Calculated properties

Calculations on KCsCl2 [R-3m] with HSE06 yield a computed direct band gap of 4.398 eV. With MGGAC, we obtain for AlBAsSb [Pmm2] (+1% equibiaxial strain in (001)) (remark: doubtful: the gap is so narrow that the bands may be crossed or inverted) a computed direct band gap of 0.277 eV. With B3LYP, we obtain for cubic K2SiH6 [Fm-3m] a computed direct band gap of 4.216 eV. Calculations on SnLu2MgO6 [R-3] with DD-RSH-CAM yield a computed direct band gap of 7.202 eV. When TaKN2 (Pbca) is measured, the band gap is 2.5 eV (powder, diffuse reflectance). Calculations on TaKN2 [I-42d] with PBEsol yield a computed direct band gap of 2.657 eV. Calculations on GaAgCsFrCl6 [F-43m] with PBEsol+SOC yield a computed direct band gap of 0.720 eV. With ωB97X, we obtain for Pd2GeO6 [C2/m] a computed direct band gap of 7.994 eV. Calculations on AgAuCl6 [R-3] (-1.5% equibiaxial strain in (0001)) with PBEsol yield a computed direct band gap of 0.374 eV. With r2SCAN, we obtain for Ge4SnSSe4 [R3m] a computed direct band gap of 0.564 eV. In experiments on unstrained GaInO3 (β-Ga2O3 type, C2/m), the band gap is 3.3 eV (approximate). With RS-DDH, we obtain for GaInO3 [Cmc21] (uniaxial strain ε = -0.75% along [100]) a computed direct band gap of 4.194 eV. With HSE06, we obtain for BeNaAs [P-6m2] (in the unit cell of NaBeP) a computed direct band gap of 1.857 eV. With HSE06, we obtain for SnCdAgCuSe4 [I-4] a computed direct band gap of 0.593 eV. Calculations on Au4RbKCs2Se4 [Imm2] (uniaxial strain ε = -1% along [100]) with HISS yield a computed direct band gap of 3.158 eV. Calculations on antifluorite Li2O (uniaxial strain ε = +0.8% along [110]) with HSE06 yield a computed direct band gap of 7.064 eV. When SnS2 (CdI2 type, P-3m1) is measured, the smallest direct gap is 2.88 eV (single crystal, forbidden direct transitions, optical absorption). Calculations on 4H-SnS2 with GW (G0W0@r²SCAN) yield a computed direct band gap of 2.776 eV. Calculations on AlAuHf [F-43m] with DD-r²SCANH yield a computed direct band gap of 1.175 eV.